{"formula": "lanthanum zinc titanate", "sg": "P21/c, no. 14", "measured": "volume = 12.33 Å³/atom (diffraction)", "xc": "DFT-HSE06", "cell volume per atom [Å^3/atom]": 12.3}
{"formula": "cubic Laves phase W2Hf(311) surface", "xc": "DFT-r2SCAN", "vacuum work function [eV]": 4.02}
{"formula": "half-Heusler titanium nickel stannide(331) surface", "sg": "F-43m, no. 216", "case": "NSP calculation", "xc": "DFT-r2SCAN", "remark": "may be polar", "surface energy γ [J/m²]": 2.09}
{"formula": "Al2GaN3", "sg": "Cm, no. 8", "xc": "at 0 K, r²SCAN", "largest clamped electro-optic coefficient [pm/V]": 1.65, "max. n³r^S/ε (ε parallel to the field) [pm/V]": 1.76, "clamped Pockels figure of merit n³r maximised over direction [pm/V]": 16.7}
{"formula": "GaPdY", "sg": "Pnma, no. 62", "xc": "isotropic Eliashberg theory in r²SCAN", "Tc obtained from the isotropic Eliashberg equations with the r²SCAN functional [K]": 0.9}
{"formula": "InZr3C", "sg": "Pm-3m, no. 221", "xc": "DFT-r2SCAN", "calculated band gap [eV]": 0.00}
{"formula": "Ga6Mn2Hf3", "sg": "Pmmn, no. 59", "measured": "volume = 16.38 Å³/atom (diffraction)", "xc": "DFT-r2SCAN", "cell volume per atom [Å^3/atom]": 16.5}
{"formula": "Li3Al2CrO6", "sg": "C2/m", "xc": "r²SCAN+U", "magnetization M [μB per atom]": 0.00}
{"formula": "Ba3ZrRu2O9", "sg": "P63/mmc", "xc": "DFT-r2SCAN", "remark": "the magnetic order is undecided", "magnetization M [μB per atom]": 0.13}
{"formula": "ZnCu2SiSe3S", "sg": "Cm, no. 8", "xc": "derived from AMSET without the carriers' screening of phonons (r²SCAN's bands fitted to HSE06's, with spin-orbit coupling), and from the phonons' Boltzmann equation (r²SCAN)", "n-type zT_max at 900 K with κ_lat extrapolated from 300 K": 0.353}
{"formula": "AlRh4Mg3(100) surface", "sg": "Im-3m, no. 229", "xc": "DFT-r2SCAN", "surface energy γ [J/m²]": 2.04}
{"formula": "Sc5SiTe5", "sg": "C2/m", "case": "(010) surface", "xc": "DFT-r2SCAN", "surface energy γ [J/m²]": 0.39}